First-principles data

HSE06@PBE run on AgO4PSr (Cmcm, #63), on the lattice of CaAgPO4 finished: calculated Eg = 3.8 eV
LDA run on InS (indium monosulfide) (P-6m2, #187) finished: volume per atom = 25 Å^3/atom [observed: InS (Pnnm): volume = 23.29 Å³/atom (diffraction)]